## VWMoSi6 in #42
GGA-PBEsol results
calculated electronic band gap: 0.0 eV

## Co4NiSi10 in R-3m
MACE-MPA-0 (machine-learned potential) results
min. optical phonon freq. at Γ (imag. as negative): 69.14 cm^-1

## SnGeO4 in Cmmm, +1.5% shear strain between [100] and [001]
MACE-MPA-0 (machine-learned potential) results
min. optical phonon freq. at Γ (imag. as negative): 123.5 cm^-1

## TiNb2CN2 in #156
GGA-PBEsol results
average volume per atom: 10 Å³ per atom

## zinc blende SiGe
r²SCAN results
average volume per atom: 21 Å³ per atom

## cubic strontium fluoride
revPBE results
CBM effective mass: 0.52 m₀

## NbReGe2Si2 in Cm
GGA-PBE results
remark: doubtful: it includes the strain energy of another functional's geometry
ΔE_f: -0.2 eV per atom

## γ-CuBr in F-43m
GW (G0W0 from PBE) results
calculated electronic band gap: 1.0 eV
measured: band gap 2.94 eV (298 K)

## scandium aluminate in #8, -0.75% (100) biaxial strain
GGA-PBEsol results
length of lattice vector a: 12.62 angstrom
unit-cell edge length b: 3.086 angstrom
unit-cell parameter c: 5.869 angstrom
density: 3.605 g cm⁻³
average distance from each atom to its closest neighbor: 1.863 angstrom
minimum first-shell distance around Al: 1.798 angstrom
measured: unstrained ScAlO3 (perovskite, Pnma): density 4.28 g/cm³

## IrWO5 in I4mm
GGA-PBE results
average volume per atom: 17 Å³ per atom

## Cr5Te8 in P-3m1
GGA-PBE results
length of lattice vector a: 7.861 angstrom
unit-cell parameter c: 6.147 angstrom
density: 6.465 g cm⁻³
average distance from each atom to its closest neighbor: 2.725 angstrom

## 2H-gallium antimonide
PBE+D3(BJ) results
average volume per atom: 29 Å³ per atom

## Pt2GeSi in P21
r²SCAN results
remark: doubtful: it includes the strain energy of another functional's geometry
ΔE_f: -0.4 eV per atom

## HfTiN in #65, +2.4% [010] uniaxial strain
GGA-PBE results
density of states within about 0.2 eV of the Fermi energy: 0.490 states/eV per atom
strain energy E_s: 8.371 meV per atom
σ_uniaxial (tensile > 0): 7.518 GPa

## Nb5Mn5Si6 in P31m, at 6 GPa
WC results
magnetic moment: 0.5 μB/atom

## GeSi3 in #156, +1.6% [0001] uniaxial strain
GGA-PBE results
strain energy E_s: 3.032 meV per atom
σ_uniaxial (tensile > 0): 2.841 GPa

## Rb2TiCl4Br2 in #44
GGA-PBE results
remark: doubtful: it includes the strain energy of another functional's geometry
ΔE_f: -1.8 eV per atom

## 1T-hafnium diselenide
DFT-LDA results
average volume per atom: 23 Å³ per atom

## MoPb2 in #180
PET-OMat-S (machine-learned potential) results
compression modulus: 92 GPa

## CdZn2Te3 in #8, Cm ordered phase, 50% dissimilar pairs
Stillinger-Weber (force field) results
average volume per atom: 30 Å³ per atom

## Ta5NbN6 in #25
revTPSS results
density of states within about 0.4 eV of the Fermi energy: 0.067 states/eV per atom

## kieserite-type MgH2SeO5 in C2/c, +3% uniaxial strain along [010]
GGA-PBE results
length of lattice vector a: 6.919 angstrom
unit-cell edge length b: 8.551 angstrom
unit-cell parameter c: 7.695 angstrom
density: 3.002 g cm⁻³
average distance from each atom to its closest neighbor: 1.488 angstrom
minimum first-shell distance around Se: 1.659 angstrom

## Pb2TiSnO6 in #25
SevenNet-l3i5 (machine-learned potential) results
min. optical phonon freq. at Γ (imag. as negative): -65.40 cm^-1

## CsCl-type ruthenium monosilicide
r²SCAN results
average volume per atom: 12 Å³ per atom

## iron monoboride in #63
GGA-PBEsol results
calculated electronic band gap: 0.0 eV
measured: FeB (Pnma): band gap 0 eV (a metal, no gap)

## Al4SbPAs2 in #6, -0.75% [001] uniaxial strain
GFN1-xTB (tight binding) results
remark: without LO-TO splitting
highest phonon wavenumber at q = 0 (without LO–TO splitting): 415 cm^-1

## TaVMoO8 in #8, +2% strain along [001], no Poisson relaxation
r²SCAN results
average distance from each atom to its closest neighbor: 1.777 angstrom
minimum first-shell distance around V: 1.585 angstrom
longest center-to-vertex distance in the V coordination polyhedron: 1.721 angstrom

## SiGe2N4 in P21/m, +1.5% biaxial strain in the (001) plane
GGA-PBEsol results
average volume per atom: 12 Å³ per atom

## AlBP2, atomically thin sheet
GGA-PBEsol results
calculated direct gap E_g,dir: 1.766 eV

## hexagonal Ni2In
MACE-MPA-0 (machine-learned potential) results
average volume per atom: 14 Å³ per atom
measured: volume 12.97 Å³/atom (diffraction)

## Cd4Se3Te in #156
r²SCAN results
length of lattice vector a: 4.415 angstrom
unit-cell parameter c: 14.41 angstrom
density: 5.559 g cm⁻³
average distance from each atom to its closest neighbor: 2.678 angstrom

## Cd2SeTe in R3m, -2% biaxial strain in the (0001) plane
bond-order (force field) results
strain energy E_s: 5.237 meV per atom
mean in-plane stress (negative in compression): -1.470 GPa